DFT results

Task: estimate the r2SCAN result for Hf<sub>2</sub>TiPd<sub>4</sub>As<sub>4</sub> (space group Pm) (remark: metallic, and in good metals electrons carry most of the heat).
Answer: Pugh's ratio B/G 2.47, longitudinal wave velocity 4.66 km/s, v<sub>t</sub> 2.39 km/s, average sound velocity 2.68 km/s, Debye temperature θ<sub>D</sub> 307 K and amorphous limit of the lattice thermal conductivity 0.78 W/m-K

Task: estimate the r2SCAN+rVV10 result for La3Pd3Sb4 (space group I-43d) (remark: metallic, and in good metals electrons carry most of the heat).
Answer: Pugh's ratio B/G 3.55, longitudinal wave velocity 3.65 km/s, v<sub>t</sub> 1.65 km/s, average sound velocity 1.86 km/s, Debye temperature θ<sub>D</sub> 190 K and amorphous limit of the lattice thermal conductivity 0.45 W/m-K

Q: What does r2SCAN give for Ba<sub>2</sub>MgZn<sub>4</sub>Ge<sub>3</sub> (space group P-4m2) (remark: metallic, and in good metals electrons carry most of the heat)?
A: The Pugh's ratio B/G is 1.51, the longitudinal wave velocity is 4.18 km/s, the v<sub>t</sub> is 2.48 km/s, the average sound velocity is 2.75 km/s, the Debye temperature θ<sub>D</sub> is 291 K and the amorphous limit of the lattice thermal conductivity is 0.64 W/m-K.

Q: What does r2SCAN give for ScCu<sub>6</sub>Si<sub>2</sub> (space group P4/mmm) (remark: metallic, and in good metals electrons carry most of the heat)?
A: The Pugh's ratio B/G is 2.92, the longitudinal wave velocity is 5.50 km/s, the v<sub>t</sub> is 2.67 km/s, the average sound velocity is 3.00 km/s, the Debye temperature θ<sub>D</sub> is 378 K and the amorphous limit of the lattice thermal conductivity is 1.1 W/m-K.

Task: estimate the r2SCAN result for Mn<sub>4</sub>GaAl<sub>3</sub> (space group Pmmm) (remark: metallic, and in good metals electrons carry most of the heat).
Answer: Pugh's ratio B/G 1.27, longitudinal wave velocity 6.04 km/s, v<sub>t</sub> 3.74 km/s, average sound velocity 4.13 km/s, Debye temperature θ<sub>D</sub> 510 K and amorphous limit of the lattice thermal conductivity 1.3 W/m-K

Task: estimate the r2SCAN result for V<sub>4</sub>Ru<sub>5</sub>Zn (space group P4/mmm) (remark: metallic, and in good metals electrons carry most of the heat).
Answer: Pugh's ratio B/G 2.22, longitudinal wave velocity 6.37 km/s, v<sub>t</sub> 3.38 km/s, average sound velocity 3.78 km/s, Debye temperature θ<sub>D</sub> 474 K and amorphous limit of the lattice thermal conductivity 1.3 W/m-K

Q: What does r2SCAN give for Sc3Zr2Ni2 (space group C2/m) (remark: metallic, and in good metals electrons carry most of the heat)?
A: The Pugh's ratio B/G is 2.35, the longitudinal wave velocity is 5.07 km/s, the v<sub>t</sub> is 2.64 km/s, the average sound velocity is 2.95 km/s, the Debye temperature θ<sub>D</sub> is 326 K and the amorphous limit of the lattice thermal conductivity is 0.79 W/m-K.

Task: estimate the r2SCAN result for La<sub>3</sub>Ni<sub>4</sub>Cu<sub>2</sub> (space group C2/m) (remark: metallic, and in good metals electrons carry most of the heat).
Answer: Pugh's ratio B/G 3.82, longitudinal wave velocity 3.89 km/s, v<sub>t</sub> 1.71 km/s, average sound velocity 1.93 km/s, Debye temperature θ<sub>D</sub> 217 K and amorphous limit of the lattice thermal conductivity 0.58 W/m-K

Task: estimate the r2SCAN+U result for Sr3BiMn2Ti2O12 (space group C2/m).
Answer: Pugh's ratio B/G 1.70, longitudinal wave velocity 7.24 km/s, v<sub>t</sub> 4.16 km/s, average sound velocity 4.62 km/s, Debye temperature θ<sub>D</sub> 606 K and amorphous limit of the lattice thermal conductivity 1.7 W/m-K

Task: estimate the r2SCAN result for Pt3CuAu2 (space group P-3m1) (remark: metallic, and in good metals electrons carry most of the heat).
Answer: Pugh's ratio B/G 3.99, longitudinal wave velocity 3.88 km/s, v<sub>t</sub> 1.68 km/s, average sound velocity 1.90 km/s, Debye temperature θ<sub>D</sub> 227 K and amorphous limit of the lattice thermal conductivity 0.65 W/m-K

Task: estimate the r2SCAN result for Sr<sub>5</sub>Ga<sub>2</sub>N<sub>4</sub> (space group Cmce).
Answer: Pugh's ratio B/G 1.62, longitudinal wave velocity 4.78 km/s, v<sub>t</sub> 2.78 km/s, average sound velocity 3.08 km/s, Debye temperature θ<sub>D</sub> 332 K and amorphous limit of the lattice thermal conductivity 0.75 W/m-K

Q: What does r2SCAN give for GdNiAl<sub>4</sub>Ge<sub>2</sub> (space group R-3m) (remark: metallic, and in good metals electrons carry most of the heat)?
A: The Pugh's ratio B/G is 1.45, the longitudinal wave velocity is 5.86 km/s, the v<sub>t</sub> is 3.51 km/s, the average sound velocity is 3.88 km/s, the Debye temperature θ<sub>D</sub> is 436 K and the amorphous limit of the lattice thermal conductivity is 1.0 W/m-K.

Task: estimate the r2SCAN+rVV10 result for C2H10N2O8P2Zn2 (space group C2/c).
Answer: Pugh's ratio B/G 1.75, longitudinal wave velocity 4.94 km/s, v<sub>t</sub> 2.81 km/s, average sound velocity 3.13 km/s, Debye temperature θ<sub>D</sub> 447 K and amorphous limit of the lattice thermal conductivity 1.4 W/m-K

Task: estimate the r2SCAN result for Mn<sub>3</sub>NiPd<sub>4</sub> (space group Fmmm) (remark: metallic, and in good metals electrons carry most of the heat).
Answer: Pugh's ratio B/G 2.28, longitudinal wave velocity 5.01 km/s, v<sub>t</sub> 2.63 km/s, average sound velocity 2.94 km/s, Debye temperature θ<sub>D</sub> 361 K and amorphous limit of the lattice thermal conductivity 0.97 W/m-K

Task: estimate the r2SCAN result for Y<sub>2</sub>Cu<sub>5</sub>Zn<sub>5</sub> (space group Pmmm) (remark: metallic, and in good metals electrons carry most of the heat).
Answer: Pugh's ratio B/G 2.13, longitudinal wave velocity 4.88 km/s, v<sub>t</sub> 2.62 km/s, average sound velocity 2.93 km/s, Debye temperature θ<sub>D</sub> 350 K and amorphous limit of the lattice thermal conductivity 0.91 W/m-K

Task: estimate the r2SCAN result for ZrFe<sub>2</sub>SiP (space group I4mm) (remark: metallic, and in good metals electrons carry most of the heat).
Answer: Pugh's ratio B/G 1.21, longitudinal wave velocity 6.74 km/s, v<sub>t</sub> 4.23 km/s, average sound velocity 4.66 km/s, Debye temperature θ<sub>D</sub> 588 K and amorphous limit of the lattice thermal conductivity 1.5 W/m-K

Task: estimate the r2SCAN result for Zr<sub>2</sub>MoAl<sub>3</sub> (space group R-3m) (remark: metallic, and in good metals electrons carry most of the heat).
Answer: Pugh's ratio B/G 1.61, longitudinal wave velocity 6.74 km/s, v<sub>t</sub> 3.92 km/s, average sound velocity 4.35 km/s, Debye temperature θ<sub>D</sub> 496 K and amorphous limit of the lattice thermal conductivity 1.2 W/m-K

Task: estimate the r2SCAN result for sodium europium molybdate (space group I-4).
Answer: Pugh's ratio B/G 2.09, longitudinal wave velocity 4.90 km/s, v<sub>t</sub> 2.65 km/s, average sound velocity 2.96 km/s, Debye temperature θ<sub>D</sub> 375 K and amorphous limit of the lattice thermal conductivity 1.0 W/m-K

Task: estimate the r2SCAN result for Sc<sub>3</sub>Pd<sub>2</sub>Cu (space group P-3m1) (remark: metallic, and in good metals electrons carry most of the heat).
Answer: Pugh's ratio B/G 2.90, longitudinal wave velocity 5.04 km/s, v<sub>t</sub> 2.45 km/s, average sound velocity 2.75 km/s, Debye temperature θ<sub>D</sub> 315 K and amorphous limit of the lattice thermal conductivity 0.82 W/m-K

Q: What does r2SCAN give for CaYIr<sub>2</sub>Ge<sub>4</sub> (space group Immm) (remark: metallic, and in good metals electrons carry most of the heat)?
A: The Pugh's ratio B/G is 2.39, the longitudinal wave velocity is 4.67 km/s, the v<sub>t</sub> is 2.42 km/s, the average sound velocity is 2.71 km/s, the Debye temperature θ<sub>D</sub> is 303 K and the amorphous limit of the lattice thermal conductivity is 0.74 W/m-K.

Task: estimate the r2SCAN result for Sc<sub>7</sub>In<sub>3</sub> (space group Immm) (remark: metallic, and in good metals electrons carry most of the heat).
Answer: Pugh's ratio B/G 1.58, longitudinal wave velocity 5.18 km/s, v<sub>t</sub> 3.03 km/s, average sound velocity 3.36 km/s, Debye temperature θ<sub>D</sub> 351 K and amorphous limit of the lattice thermal conductivity 0.77 W/m-K

Q: What does r2SCAN give for HfTi3Fe2 (space group P4/mmm) (remark: metallic, and in good metals electrons carry most of the heat)?
A: The Pugh's ratio B/G is 1.86, the longitudinal wave velocity is 4.86 km/s, the v<sub>t</sub> is 2.72 km/s, the average sound velocity is 3.03 km/s, the Debye temperature θ<sub>D</sub> is 363 K and the amorphous limit of the lattice thermal conductivity is 0.93 W/m-K.

Task: estimate the r2SCAN result for Co2SnP (space group Pmmn) (remark: metallic, and in good metals electrons carry most of the heat).
Answer: Pugh's ratio B/G 1.96, longitudinal wave velocity 5.85 km/s, v<sub>t</sub> 3.23 km/s, average sound velocity 3.60 km/s, Debye temperature θ<sub>D</sub> 447 K and amorphous limit of the lattice thermal conductivity 1.2 W/m-K

Q: What does r2SCAN+U give for Mn<sub>6</sub>O<sub>11</sub>F (space group Amm2) (remark: metallic, and in good metals electrons carry most of the heat)?
A: The Pugh's ratio B/G is 2.10, the longitudinal wave velocity is 8.45 km/s, the v<sub>t</sub> is 4.56 km/s, the average sound velocity is 5.09 km/s, the Debye temperature θ<sub>D</sub> is 715 K and the amorphous limit of the lattice thermal conductivity is 2.2 W/m-K.

Q: What does r2SCAN+rVV10 give for C7H5LaO7S (space group P-1)?
A: The Pugh's ratio B/G is 2.76, the longitudinal wave velocity is 4.86 km/s, the v<sub>t</sub> is 2.40 km/s, the average sound velocity is 2.69 km/s, the Debye temperature θ<sub>D</sub> is 362 K and the amorphous limit of the lattice thermal conductivity is 1.1 W/m-K.

Task: estimate the r2SCAN+rVV10 result for CoSbSe<sub>3</sub> (space group Pnma).
Answer: Pugh's ratio B/G 1.60, longitudinal wave velocity 3.76 km/s, v<sub>t</sub> 2.19 km/s, average sound velocity 2.43 km/s, Debye temperature θ<sub>D</sub> 261 K and amorphous limit of the lattice thermal conductivity 0.59 W/m-K

Q: What does r2SCAN+rVV10 give for 2H-tungsten disulphide?
A: The Pugh's ratio B/G is 1.65, the longitudinal wave velocity is 3.73 km/s, the v<sub>t</sub> is 2.16 km/s, the average sound velocity is 2.40 km/s, the Debye temperature θ<sub>D</sub> is 271 K and the amorphous limit of the lattice thermal conductivity is 0.64 W/m-K.
Measurements on WS2 (2M (monoclinic, 1T' layers), C2/m) find a Debye temperature of 213.4 K (powder, calorimetric, heat capacity).

Q: What does r2SCAN give for zirconium oxyphosphate (space group Cmce)?
A: The Pugh's ratio B/G is 2.45, the longitudinal wave velocity is 8.16 km/s, the v<sub>t</sub> is 4.20 km/s, the average sound velocity is 4.70 km/s, the Debye temperature θ<sub>D</sub> is 591 K and the amorphous limit of the lattice thermal conductivity is 1.6 W/m-K.

Task: estimate the r2SCAN result for Hf3Fe4P4 (space group Immm) (remark: metallic, and in good metals electrons carry most of the heat).
Answer: Pugh's ratio B/G 1.92, longitudinal wave velocity 5.44 km/s, v<sub>t</sub> 3.02 km/s, average sound velocity 3.36 km/s, Debye temperature θ<sub>D</sub> 416 K and amorphous limit of the lattice thermal conductivity 1.1 W/m-K

Task: estimate the r2SCAN result for LaIrAl (space group Pnma) (remark: metallic, and in good metals electrons carry most of the heat).
Answer: Pugh's ratio B/G 2.24, longitudinal wave velocity 3.99 km/s, v<sub>t</sub> 2.11 km/s, average sound velocity 2.36 km/s, Debye temperature θ<sub>D</sub> 255 K and amorphous limit of the lattice thermal conductivity 0.60 W/m-K

Task: estimate the r2SCAN+rVV10 result for La<sub>4</sub>RhSe<sub>3</sub> (space group Cmmm) (remark: metallic, and in good metals electrons carry most of the heat).
Answer: Pugh's ratio B/G 2.20, longitudinal wave velocity 4.04 km/s, v<sub>t</sub> 2.15 km/s, average sound velocity 2.40 km/s, Debye temperature θ<sub>D</sub> 235 K and amorphous limit of the lattice thermal conductivity 0.50 W/m-K

Q: What does r2SCAN give for RbPbIO<sub>6</sub> (space group P6<sub>3</sub>22)?
A: The Pugh's ratio B/G is 2.31, the longitudinal wave velocity is 3.72 km/s, the v<sub>t</sub> is 1.95 km/s, the average sound velocity is 2.18 km/s, the Debye temperature θ<sub>D</sub> is 248 K and the amorphous limit of the lattice thermal conductivity is 0.62 W/m-K.